First-principles data

Q: What does PBEsol give for calcite (CCaO3) (+1.5% [0001] uniaxial strain)?
A: The hole mass (harmonic mean over directions) is 2.453 m_e, the energy relative to the unstrained cell is 0.318 meV/atom and the uniaxial stress, positive in tension is 0.815 GPa.

Q: What does PBEsol give for L10 GaTi [P4/mmm]?
A: The density is 6.458 g/cm³, the mean distance to the nearest neighbour is 2.775 Å, the lattice constant a is 2.777 Å, the lattice constant c is 3.920 Å and the mean distance from the Ga site to its 12 nearest neighbours is 2.776 Å.

Q: What does r2SCAN give for TiTaGe2 [P4/mmm] (remark: without LO-TO splitting)?
A: The top optical phonon is 283 cm⁻¹.

Q: What does PBEsol give for MgGeN2 [R3m] (-2.4% biaxial strain in the (0001) plane)?
A: The volume is 11.5 Å³ per atom.

Task: estimate the r2SCAN result for rock-salt CHf (+3% shear deformation between [001] and [110]) (remark: without LO-TO splitting).
Answer: top optical phonon 429 cm⁻¹

Q: What does vdW-DF-cx give for BN [Fmm2] (-1% biaxial strain in the (010) plane)?
A: The energy relative to the unstrained cell is 6.412 meV/atom and the mean in-plane stress, positive in tension is -12.01 GPa.

Task: estimate the PBE+D3 result for Na2O [Fm-3m] (pressure: 10 GPa).
Answer: mean electron mass 0.37 electron masses

Q: What does PET-OMAD-S (machine-learned potential) give for ordered Ga0.5Al0.5Sb [P-4m2]?
A: The bulk modulus is 48 GPa.

Task: estimate the PET-OMat-S (machine-learned potential) result for Li2O [Fm-3m] (+2.25% shear deformation between [001] and [110]).
Answer: energy relative to the unstrained cell 0.753 meV/atom and shear stress 1.323 GPa

When Ga0.5In0.5As (alloy) is measured, the band gap is 0.8 eV (polycrystal, 100 K, direct, n = 5e16 to 2.5e18 cm-3, photoconductivity).
Task: estimate the LDA result for chalcopyrite Ga0.5In0.5As.
Answer: computed band gap 0.00 eV

As measured, unstrained Pd (Fm-3m) has a volume of 14.71 Å³/atom (diffraction).
Task: estimate the MEAM (force field) result for Pd [Fm-3m] (+2.25% biaxial strain in the (001) plane).
Answer: volume 14.9 Å³ per atom

Q: What does PBEsol give for IrNbPtRu [P4mm]?
A: The density of states within about 0.2 eV of the Fermi level is 0.731 states/eV per atom, the mean Fermi velocity is 4.030 10⁵ m/s, the shear modulus (Hill average) is 118.8 GPa, the Young's modulus (Hill average) is 312.8 GPa, the elastic constant C11 is 529.0 GPa and the elastic constant C12 is 128.7 GPa.